{"formula": "ordered LiSbSe1.5S0.5", "sg": "P1", "case": "neutral nitrogen interstitial, supercell size: 32 atoms", "xc": "PBEsol", "greatest distance moved by any host atom [Å]": 0.708}
{"formula": "InAl2N3", "sg": "Cm", "case": "neutral indium-site vacancy (site 1 of 2), supercell size: 36 atoms", "xc": "PBE", "remark": "doubtful", "maximum local spin moment [μB]": 0.449}
{"formula": "ordered Ge0.625Si0.375", "sg": "P3m1", "case": "neutral oxygen interstitial, in the silicon-rich limit, using a cell of 48 atoms", "xc": "MACE-MPA-0 (machine-learned potential)", "energy of formation [eV]": -2.09}
{"formula": "ordered Sc0.5Al0.5N", "sg": "P4/mmm", "xc": "WC", "enthalpy of mixing ΔH_mix from the Fm-3m end members ScN and AlN [meV atom⁻¹]": 179.5}
{"formula": "Mn2Fe2Co", "sg": "Cm", "case": "(010)-oriented surface, t_film = 3.6 Å", "xc": "PBEsol", "remark": "doubtful", "specific surface energy [J/m²]": 3.21}
{"formula": "ordered Ta0.2Nb0.8Ru", "sg": "C2/m", "xc": "PBEsol", "minimum optical phonon frequency ω_min at the Γ point (imaginary modes negative) [cm-1]": 63.12}
{"formula": "diamond-cubic Ge", "sg": "Fd-3m", "case": "(311) surface, 8.7 Å film, hydrogen-capped", "xc": "PBEsol", "electron affinity χ [eV]": 3.60}
{"formula": "copper", "sg": "Fm-3m", "xc": "WC", "mean density of states in a window of roughly ±0.2 eV centred on E_F [states/eV per atom]": 0.300, "mean Fermi velocity ⟨v_F⟩ [10⁵ m/s]": 10.86}
{"formula": "ordered Zr0.5Ti0.5O2", "sg": "Pmma", "case": "(100)-oriented surface, t_film = 3.9 Å", "xc": "PBEsol", "electron affinity χ [eV]": 4.23}
{"formula": "PdNiGe", "sg": "P4/nmm", "case": "(001)-oriented surface, t_film = 18.6 Å", "xc": "PW91", "remark": "doubtful: it includes the strain energy of another functional's geometry", "specific surface energy [J/m²]": 1.00}
{"formula": "Pt3In7", "sg": "Im-3m", "expt.": "a = 9.435 Å (D8f)", "xc": "PBEsol", "lattice parameter a [Å]": 9.448}
{"formula": "rock-salt chromium(II) telluride", "case": "substitutional iron on the chromium site, 1/16 substitution", "xc": "vdW-DF-C09", "mean density of states in a window of roughly ±0.4 eV centred on E_F [states/eV per atom]": 0.547, "near-E_F spin polarization [%]": 48.59, "total magnetization of the cell [μB]": 63.02, "maximum local spin moment [μB]": 4.061}
{"formula": "InAlP2", "sg": "P3m1", "case": "(11-20) surface, 18.0 Å film", "xc": "r2SCAN", "IP [eV]": 5.45}
{"formula": "B2 LuAu", "case": "substitutional zirconium on the lutetium site, with 12.5% zirconium", "xc": "WC", "mean density of states in a window of roughly ±0.4 eV centred on E_F [states/eV per atom]": 0.699}
{"formula": "TiSn2SSe5", "sg": "P3m1", "xc": "WC", "computed highest occupied to lowest unoccupied eigenvalue gap [eV]": 0.000}
{"formula": "Ca2In", "sg": "Pnma", "case": "(010)-oriented surface, t_film = 8.0 Å", "xc": "WC", "computed E_g [eV]": 0.00}
{"formula": "cinnabar-type mercury(II) telluride", "case": "(10-10)-oriented surface, t_film = 5.5 Å", "xc": "PET-OMAD-S (machine-learned potential)", "specific surface energy [J/m²]": 0.36}
{"formula": "TaNbO5", "sg": "Pm", "case": "neutral oxygen-site vacancy (site 5 of 5), 28-atom simulation cell, with respect to the elemental phases", "xc": "LAK", "remark": "doubtful: it includes the strain energy of another functional's geometry", "energy of formation [eV]": 6.06}
{"formula": "In2HfSiO7", "sg": "Cm", "xc": "vdW-DF2", "remark": "doubtful", "harmonic average of the effective mass of holes over crystal directions [m_0]": 2.857}
{"formula": "elemental selenium", "sg": "P3121", "case": "antimony at a substitutional site, -1% biaxial strain in the (0001) plane, 1/27 doping", "xc": "r2SCAN", "remark": "doubtful: it includes the strain energy of another functional's geometry", "substitution energy [eV]": -0.41}
{"formula": "Te11Se", "sg": "C2", "case": "(001)-oriented surface, t_film = 11.8 Å", "xc": "revPBE", "remark": "doubtful: it includes the strain energy of another functional's geometry", "specific surface energy [J/m²]": 0.29}
{"formula": "Fe2SbAsS2", "sg": "P21", "xc": "PET-OMat-S (machine-learned potential)", "volume [Å³/atom]": 15.6}
{"formula": "Si7C3Ge4", "sg": "Imm2", "case": "substitutional gallium on the silicon site (site 6 of 7), with 14.3% gallium", "xc": "GFN1-xTB (tight binding)", "mean density of states in a window of roughly ±0.4 eV centred on E_F [states/eV per atom]": 0.153}
{"formula": "Nb3W2C2N3", "sg": "P3m1", "case": "B substituting for C (site 1 of 2), 25% B", "xc": "PBEsol", "mean density of states in a window of roughly ±0.4 eV centred on E_F [states/eV per atom]": 0.257}
{"formula": "tetratantalum hafnium pentacarbide", "sg": "C2/m", "case": "neutral carbon-site vacancy (next to 2 Hf and 4 Ta), supercell size: 30 atoms", "xc": "PBEsol", "average outward displacement of the defect's nearest neighbors [Å]": 0.079, "greatest distance moved by any host atom [Å]": 0.106}
{"formula": "cadmium dibromide", "case": "nanosheet", "xc": "HSE06", "electron affinity χ [eV]": 3.68}
{"formula": "WSiGe", "sg": "Pmmn", "case": "(010)-oriented surface, t_film = 12.0 Å", "xc": "PBE", "remark": "doubtful: it includes the strain energy of another functional's geometry", "specific surface energy [J/m²]": 1.87}
{"formula": "skippenite (Bi2Se2Te)", "case": "nanosheet, number of layers: 2", "expt.": "bulk Bi2Se2Te (alloy, R-3m): band gap = 0.25 eV (ARPES at 10-80 K)", "xc": "PBE", "computed E_g [eV]": 0.81}
{"formula": "titanium monoaluminide", "sg": "Pmmm", "case": "(110)-oriented surface, t_film = 9.5 Å", "xc": "PBEsol", "average nearest-neighbor distance ⟨d_NN⟩ [Å]": 2.733, "geometric slab thickness excluding atomic radii [Å]": 7.357, "minimum interatomic distance [Å]": 2.673}
{"formula": "BaFe2P2", "sg": "I4/mmm", "expt.": "a = 3.844 Å (single crystal, single-crystal X-ray diffraction)", "xc": "PBEsol", "lattice parameter a [Å]": 3.781, "lattice parameter c [Å]": 12.13, "ρ [g/cm³]": 5.954, "average nearest-neighbor distance ⟨d_NN⟩ [Å]": 2.405, "minimum interatomic distance [Å]": 2.180}
{"formula": "LiAsSe2", "sg": "Cc", "case": "(010)-oriented surface, t_film = 5.4 Å", "xc": "PBE", "electron affinity χ [eV]": 4.22}
{"formula": "cotunnite-type barium dichloride", "expt.": "volume = 29.24 Å³/atom (diffraction)", "xc": "PET-OMat-S+D3(BJ) (machine-learned potential)", "volume [Å³/atom]": 29.5}